Calculated properties

ZnS (zinc sulfide) (space group P63mc) / HSE06 hybrid DFT / lattice parameter a: 3.832 angstrom / c-axis lattice parameter: 50.12 angstrom / density: 4.061 g/cm^3 / mean nearest-neighbor separation: 2.347 angstrom; vs experimental value: a = 3.82, c = 50.08 Å (16-layer polytype, diffraction); ZnS (phase not stated): density = 4.11 g/cm³ (Irtran-2)
Ba3As2S8 (space group P-3m1), -0.75% (0001) biaxial strain / r2SCAN meta-GGA / lattice parameter a: 6.730 angstrom / c-axis lattice parameter: 8.849 angstrom / density: 3.914 g/cm^3 / mean nearest-neighbor separation: 2.380 angstrom / shortest Ba–X distance (X in the first shell): 3.061 angstrom / longest center-to-vertex distance in the Ba coordination polyhedron: 3.657 angstrom
Zr4GaSiC2 (space group P-6m2) / r2SCAN meta-GGA / lattice parameter a: 3.333 angstrom / c-axis lattice parameter: 13.81 angstrom / density: 6.080 g/cm^3 / mean nearest-neighbor separation: 2.456 angstrom
Ni3CuInBi intermetallic (space group P-6m2) / r2SCAN meta-GGA / lattice parameter a: 4.389 angstrom / c-axis lattice parameter: 5.319 angstrom / density: 10.54 g/cm^3 / mean nearest-neighbor separation: 2.541 angstrom
Ga2Te5 (gallium telluride) (space group I4/m) / HSE06 hybrid DFT / lattice parameter a: 8.106 angstrom / c-axis lattice parameter: 6.918 angstrom / density: 5.680 g/cm^3 / mean nearest-neighbor separation: 2.700 angstrom / shortest Te–X distance (X in the first shell): 2.648 angstrom / longest center-to-vertex distance in the Te coordination polyhedron: 3.011 angstrom; vs experimental value: a = 7.913, c = 6.848 Å (X-ray diffraction), density = 5.85 g/cm³ (tetragonal, single crystal, directly measured density)
ordered SnS1.25Te0.75 (space group P3m1) / r2SCAN+D3(BJ) / lattice parameter a: 3.819 angstrom / c-axis lattice parameter: 24.96 angstrom / density: 5.359 g/cm^3 / mean nearest-neighbor separation: 2.706 angstrom / shortest Sn–X distance (X in the first shell): 2.610 angstrom / longest center-to-vertex distance in the Sn coordination polyhedron: 2.894 angstrom
HfPd4Al3 intermetallic (space group R-3m) / r2SCAN meta-GGA / lattice parameter a: 4.413 angstrom / c-axis lattice parameter: 21.72 angstrom / density: 9.316 g/cm^3 / mean nearest-neighbor separation: 2.636 angstrom
Sr6As3P (space group Cm) / DFT (PBEsol) / lattice parameter a: 16.14 angstrom / cell parameter along the b axis: 5.181 angstrom / c-axis lattice parameter: 8.972 angstrom / density: 4.161 g/cm^3 / mean nearest-neighbor separation: 3.103 angstrom / β angle of the conventional unit cell: 123.8 degrees
MgZrN2 (magnesium zirconium nitride) (space group I41/amd) / DFT (PBEsol) / lattice parameter a: 4.442 angstrom / c-axis lattice parameter: 9.149 angstrom / density: 5.282 g/cm^3 / mean nearest-neighbor separation: 2.207 angstrom
OF2 (space group Pnma), P = 2 GPa / r2SCAN+D3(BJ) (remark: doubtful) / lattice parameter a: 9.335 angstrom / cell parameter along the b axis: 2.939 angstrom / c-axis lattice parameter: 5.084 angstrom / density: 2.571 g/cm^3 / mean nearest-neighbor separation: 1.415 angstrom / shortest O–X distance (X in the first shell): 1.414 angstrom
FeCo4Ga3 intermetallic (space group R-3m) / DFT (PBEsol) / lattice parameter a: 3.993 angstrom / c-axis lattice parameter: 19.67 angstrom / density: 9.187 g/cm^3 / mean nearest-neighbor separation: 2.425 angstrom / shortest Fe–X distance (X in the first shell): 2.443 angstrom / longest center-to-vertex distance in the Fe coordination polyhedron: 2.453 angstrom
Ru3RhCo3 intermetallic (space group R3m) / DFT (PBEsol) / lattice parameter a: 2.602 angstrom / c-axis lattice parameter: 43.79 angstrom / density: 11.31 g/cm^3 / mean nearest-neighbor separation: 2.520 angstrom